Calculated properties

LiNbS₃ (R3c) by PBE → length of lattice vector a 6.323 angstrom, lattice constant c 17.00 angstrom, crystal density 3.318 g cm⁻³, mean nearest-neighbour distance 2.362 angstrom, distance from sulfur to the closest atom in its first coordination shell 2.316 angstrom, longest center-to-vertex distance in the S coordination polyhedron 2.648 angstrom
rhombohedral KNbO3 (R3m), at 2 GPa by PBEsol → length of lattice vector a 5.631 angstrom, lattice constant c 6.911 angstrom, crystal density 4.725 g cm⁻³, mean nearest-neighbour distance 2.074 angstrom, distance from niobium to the closest atom in its first coordination shell 1.906 angstrom, longest center-to-vertex distance in the Nb coordination polyhedron 2.087 angstrom; vs lab value: KNbO3 (Amm2) at ambient pressure: density = 4.59 g/cm³ (298 K)
beta-BiI (C2/m), uniaxially strained by +1% along [100] by r²SCAN+D3(BJ) → length of lattice vector a 14.99 angstrom, b lattice parameter 4.363 angstrom, lattice constant c 10.61 angstrom, crystal density 6.794 g cm⁻³, mean nearest-neighbour distance 3.082 angstrom, distance from iodine to the closest atom in its first coordination shell 3.111 angstrom; vs lab value: BiI (C2/m): a = 14.251, b = 4.43, c = 19.976 Å (single crystal, 300 K, single-crystal X-ray diffraction, on the paper's own axes)
Hf4C3N (R-3m), +1% biaxial strain in the (0001) plane by PBE → length of lattice vector a 3.305 angstrom, lattice constant c 31.82 angstrom, crystal density 12.64 g cm⁻³, mean nearest-neighbour distance 2.297 angstrom, distance from carbon to the closest atom in its first coordination shell 2.272 angstrom, longest center-to-vertex distance in the C coordination polyhedron 2.365 angstrom
MgCdSiGeO₆ (R3), +1.5% (0001) biaxial strain by PBE → length of lattice vector a 5.075 angstrom, lattice constant c 14.26 angstrom, crystal density 5.221 g cm⁻³, mean nearest-neighbour distance 1.909 angstrom, distance from germanium to the closest atom in its first coordination shell 1.938 angstrom, longest center-to-vertex distance in the Ge coordination polyhedron 1.966 angstrom
Mg₂GeCrO₅ (P4/nmm) by PBE+U → length of lattice vector a 6.630 angstrom, lattice constant c 4.854 angstrom
WP2 (C2/m) by r²SCAN → length of lattice vector a 8.481 angstrom, b lattice parameter 3.191 angstrom, lattice constant c 7.475 angstrom, crystal density 9.252 g cm⁻³, mean nearest-neighbour distance 2.384 angstrom, lattice angle β of the conventional cell 119.3 deg; vs lab value: a = 8.49, b = 3.162, c = 7.456 Å (alpha, monoclinic OsGe2-type, single crystal, single-crystal X-ray diffraction, on the paper's own axes), density = 9.3 g/cm³ (α)
rock-salt AgCl, -2% (111) biaxial strain by PBE → length of lattice vector a 5.588 angstrom, crystal density 5.464 g cm⁻³, mean nearest-neighbour distance 2.794 angstrom, distance from silver to the closest atom in its first coordination shell 2.794 angstrom, longest center-to-vertex distance in the Ag coordination polyhedron 2.794 angstrom, lattice strain perpendicular to the (111) planes 2.985 %; vs lab value: unstrained AgCl (Fm-3m): a = 5.55 Å; unstrained AgCl (chlorargyrite, Fm-3m): density = 5.556 g/cm³ (printed as specific gravity)
Tm₂YFe₁₃B₂ (P6/mmm) by PBE → length of lattice vector a 5.006 angstrom, lattice constant c 10.99 angstrom
Ge (Ia3̄), at a pressure of 4 GPa by PBEsol → length of lattice vector a 6.826 angstrom, crystal density 6.068 g cm⁻³, mean nearest-neighbour distance 2.442 angstrom, distance from germanium to the closest atom in its first coordination shell 2.442 angstrom, longest center-to-vertex distance in the Ge coordination polyhedron 2.449 angstrom, relative change in volume ΔV/V_0 -5.252 %; vs lab value: Ge (BC8, Ia-3): a = 6.932 Å (298 K, metastable, recovered from high pressure, powder X-ray diffraction); Ge (δ, cubic, Ia-3): density = 5846 kg/m³ (metastable, decompressed from high pressure)
w-BN, -1.6% (112̄0) biaxial strain by PBEsol → length of lattice vector a 2.514 angstrom, lattice constant c 4.138 angstrom, crystal density 3.602 g cm⁻³, mean nearest-neighbour distance 1.539 angstrom, distance from nitrogen to the closest atom in its first coordination shell 1.539 angstrom, longest center-to-vertex distance in the N coordination polyhedron 1.553 angstrom; vs lab value: unstrained BN (w-BN, P63mc): a = 2.55, c = 4.213 Å (298 K, X-ray structural analysis); unstrained BN (w-BN, wurtzite-like, P63mc): density = 3.49 g/cm³
TiTaSiGe (Pmmm), -4.5% (001) biaxial strain by PBEsol → length of lattice vector a 3.411 angstrom, b lattice parameter 4.399 angstrom, lattice constant c 7.934 angstrom, crystal density 9.194 g cm⁻³, mean nearest-neighbour distance 2.596 angstrom, distance from silicon to the closest atom in its first coordination shell 2.584 angstrom